## Al₂ZnAu₂(0 1 0) slab in Pmmn, orthorhombic, 8.7 Å film
PBEsol results
work function Φ: 4.6 eV

## SrCu in Pnma, Hf substituting for Sr (7-fold site), 1 in 16
PBEsol results
density of states within about 0.4 eV of the Fermi energy: 0.607 states/eV per atom

## Ni₉TiZr₂ in P4/mmm, tetragonal
r2SCAN+rVV10 results
remark: doubtful: the average over energy may be far from the value at the Fermi level itself, and can even change the other way
density of states within about 0.4 eV of the Fermi energy: 0.746 states/eV per atom

## Be2Si2AsP3 in Pm
SevenNet-0 (machine-learned potential) results
polycrystalline transverse sound velocity: 2.843 km/s
Debye temperature from elastic constants: 369.2 K

## Cr17SiAl9 in I4mm
revTPSS results
density of states within about 0.4 eV of the Fermi energy: 0.759 states/eV per atom

## InCd₂CuSe₄(0 1 0) slab in Cm, monoclinic, 10.5 Å film
PET-OMAD-S (machine-learned potential) results
surface energy per unit area: 0.3 J/m²

## HoSF in P4/nmm, (100) surface, 5.6 Å film
HSE06 results
maximum atom-resolved spin moment: 3.986 μB

## CoPdNi2 in I-4m2, (100) surface, 3.6 Å film
PBEsol+SOC results
surface energy per unit area: 2.3 J/m²

## Co₃Hf₂Ge(101̄0) slab in P6₃/mmc, hexagonal, 8.6 Å film
HSE06 results
density of states within about 0.2 eV of the Fermi energy: 0.581 states/eV per atom

## GaIn₂Sb₃(1 1 0) slab in C2/m, monoclinic, 8.6 Å film
PET-OMAD-S (machine-learned potential) results
surface energy per unit area: 0.5 J/m²

## Al₂YbGe₂(0001) slab in P3̄m1, trigonal, 6.7 Å film
PET-OMat-S (machine-learned potential) results
surface energy per unit area: 0.8 J/m²

## AgIBr₂(1 0 0) slab in C2/m, monoclinic, 3.7 Å film
sX-LDA results
valence band maximum below the vacuum level: 6.4 eV

## Ir₄LaGe₆(0 0 1) slab in I4̄2m, tetragonal, 8.9 Å film
r2SCAN+SOC results
work function Φ: 4.8 eV

## NbCo7 in Fm-3m, neutral Co-on-Nb antisite, 32-atom cell
LDA results
density of states within about 0.4 eV of the Fermi energy: 1.393 states/eV per atom
DOS spin polarization near E_F: -29.89 %
total magnetic moment per cell: 34.68 μB
maximum atom-resolved spin moment: 1.630 μB

## Cu9GaAl2 in P4/mmm, Pb substituting for Al, 1 in 8
r2SCAN+SOC results
remark: doubtful: it includes the strain energy of another functional's geometry
substitution energy E_sub: 2.3 eV

## Li₈N₂Te in I4₁md, tetragonal, substitutional chlorine on the tellurium site (Cl_{Te}), 1 in 4
r2SCAN results
remark: doubtful: the result may have an error that comes from the set-up or the analysis
⟨d_NN⟩ (dopant site, 12-fold coordination): 2.974 Å

## Pt₃BaAs in Cmcm, orthorhombic
HSE06 results
density of states within about 0.2 eV of the Fermi energy: 0.390 states/eV per atom

## Au₂PtY in I4/mmm, tetragonal
PBEsol results
remark: without LO-TO splitting
top zone-centre optical mode: 184 cm-1

## indium antimonide in P3m1, trigonal, substitutional arsenic on the indium site (As_{In}), 1 in 18
r2SCANh results
computed widest gap in the density of states around E_F: 0.530 eV
computed ε(lowest unoccupied) − ε(highest occupied): 0.530 eV
total magnetic moment per cell: 0.000 μB
maximum atom-resolved spin moment: 0.000 μB
experimental value: undoped InSb (F-43m): band gap = 0.16 eV

## ZrCu₂Rb₂S₄ in P1̄, triclinic, substitutional radium on the rubidium site (Ra_{Rb}), 1 in 6
HSE06 results
remark: doubtful: it includes the strain energy of another functional's geometry
substitution energy E_sub: -0.7 eV

## Mg4In4Sn in I4/mmm, neutral Mg interstitial, 27-atom cell
r2SCAN results
density of states within about 0.4 eV of the Fermi energy: 0.356 states/eV per atom

## NbAsSe in Immm
r2SCAN results
average volume per atom: 19 Å3/atom

## Al₃FeSi₂ in I4cm, tetragonal, substitutional manganese on the iron site (Mn_{Fe}), 1 in 4
LDA results
substitution energy E_sub: 0.3 eV

## cadmium selenide in P4₂/mnm, tetragonal
HSE06 results
E_form: -0.7 eV/atom
experimental value: CdSe (P63mc): formation enthalpy = -32.6 kcal/mol (300 K)